DFT results

Ge3Si (P-4m2), at 8 GPa | PBEsol on HSE06 bands with spin–orbit coupling (remark: doubtful) | spherically averaged electron mobility μn (300 K): 550.0 cm²/(V s) | μe in the basal plane at 300 K: 458.7 cm²/(V s) | μn (∥ c, T = 300 K): 732.7 cm²/(V s) | hole mobility μh at 300 K (averaged over directions): 2036 cm²/(V s) | hole drift mobility μp (⊥ c, T = 300 K): 2047 cm²/(V s) | μh (∥ c, 300 K): 2014 cm²/(V s); vs experiment: Si0.25Ge0.75 (alloy, Fd-3m): electron mobility 370 cm²/(V s) (2.9e+16 carriers per cm³)
Mg₄SiGeO₈ (P3m1) | r2SCAN50 | computed Eg (direct): 9.445 eV
In3AlSbPAs2 (Cm) | DFT (PBEsol) | E_f: -0.19 eV/atom
hcp Re | HSE06 hybrid DFT | DOS within ~0.4 eV of EF: 0.644 states/eV per atom
InTaF₆ (R-3m) | SevenNet-l3i5 (machine-learned potential) | E_f: -2.98 eV/atom
GaAlN₂ (Pmm2) | DFT (PBEsol) | lowest optical phonon frequency at Γ (imaginary shown as negative): 119.6 cm-1 | mean high-frequency relative permittivity: 5.224 | long-wavelength index of refraction (isotropic average): 2.286; vs experiment: Al0.5Ga0.5N (alloy, P63mc): electronic permittivity 4.4 (film, in the basal plane, infrared ellipsometry)
CaPdCuGa (R3m) | PET-OMAD-S (machine-learned potential) | lowest optical phonon frequency at Γ (imaginary shown as negative): 66.09 cm-1
rocksalt TiC, -1.5% uniaxial strain along [001] | r2SCAN meta-GGA | lowest optical phonon frequency at Γ (imaginary shown as negative): 502.6 cm-1 | 300 K lattice-scattering resistivity in the basal plane: 11.78 μΩ·cm | c-axis electron-phonon resistivity at 300 K: 10.94 μΩ·cm | dimensionless electron–phonon coupling λel-ph: 0.205 | conduction-electron mean free path at 300 K: 23.47 nm; vs experiment: unstrained TiC (Fm-3m): resistivity 70 μΩ cm (ceramic, 293 K); unstrained TiC (face-centred cubic, Fm-3m): resistivity 68 μΩ cm (298 K)
Ti4C3N (Pm-3m) | BEEF-vdW | compression modulus: 257 GPa
Rb2SeCl4IBr (I4mm) | DFT-LDA (remark: doubtful: it includes the strain energy of another functional's geometry) | ΔE_mix vs. I4/mmm Rb₂SeCl₄Br₂ and I4/mmm Rb₂SeCl₄I₂: 5.457 meV/atom
Sr₂AlO₃H (I4mm) | r2SCAN meta-GGA (remark: without LO-TO splitting) | highest-frequency Γ mode without LO–TO splitting: 950 cm-1
rocksalt MgSe (Fm-3m), -1% biaxial strain in the (001) plane | SCAN0 | computed Eg (direct): 4.792 eV; vs experiment: unstrained MgSe (zinc blende, F-43m): band gap 4.05 eV (300 K)
CdAlSiN₃ (P2₁), -1.5% biaxial strain in the (100) plane | r2SCAN meta-GGA | elastic strain energy: 6.120 meV/atom | half-trace of the in-plane stress tensor (compression negative): -5.793 GPa
HfPtNiZn (F-43m) | r2SCAN meta-GGA (remark: without LO-TO splitting) | highest-frequency Γ mode without LO–TO splitting: 167 cm-1
CaMg2Au2 (I4/mmm) | SCAN | volume per atom: 21.6 Å^3/atom
Zr₃Al (Pmmn) | HSEsol | DOS within ~0.2 eV of EF: 0.599 states/eV per atom
InS (Pnnm), -2.4% biaxial strain in the (100) plane | r2SCAN meta-GGA | elastic strain energy: 5.882 meV/atom | half-trace of the in-plane stress tensor (compression negative): -1.627 GPa
CaInI₃ (Cmcm) | DD-PBE0 | computed band gap: 4.12 eV
BeZn₃S₂Se₂ (Cmm2) | PET-OMat-S (machine-learned potential) | isotropic shear modulus μ (Hill approximation): 34.95 GPa | Young's modulus (Voigt–Reuss–Hill average): 89.17 GPa | Poisson's ratio (Voigt–Reuss–Hill average): 0.276 | longitudinal wave velocity of the polycrystalline aggregate: 5.077 km s⁻¹ | speed of sound (shear waves, polycrystal): 2.825 km s⁻¹ | Debye temperature from elastic constants: 343.6 K
Al5As2Sb3 (I-4m2) | DFT (PBEsol) | speed of sound (shear waves, polycrystal): 2.808 km s⁻¹ | Debye temperature from elastic constants: 312.1 K
Rb₂BiSbO₄ (C2) | SevenNet-0 (machine-learned potential) | E_f: -1.47 eV/atom
Ca₄Sc₆O₁₃ (I-43m) | HSE06 hybrid DFT | E_f: -3.28 eV/atom
Ti₂Ru₃ (I4/mmm) | DFT (PBEsol) | E_f: -0.43 eV/atom
Mg₃ZrAg₄ (P4/mmm) | DFT (PBEsol) | intrinsic resistivity at 300 K: 25.6 μΩ·cm